Compound	Space group	experiment	Theory	Remark	E_form [eV/atom]
AuCu2Br3	P3m1	-	DFT (LDA)	-	-0.3
InGaAs2	P3m1	-	DFT-r2SCAN	-	-0.4
Ta3Nb4N7	C2/m	-	DFT-r2SCAN	doubtful: it includes the strain energy of another functional's geometry	-1.1
ordered Si0.375Ge0.625	Pm	-	DFT-PBE	doubtful: it includes the strain energy of another functional's geometry	0.0
Pb2CuTeO6	I4/m	-	DFT (LDA)	doubtful: it includes the strain energy of another functional's geometry	-1.3
LaGa2	P6/mmm	formation enthalpy = -0.7151 eV/atom (298.15 K, liquid gallium solution calorimetry)	revPBE	-	-0.7
Zr3CN2	P-3m1	-	MACE-MPA-0 (machine-learned potential)	-	-1.5
MnCo3	P4/mmm	-	DFT-PBEsol	-	0.1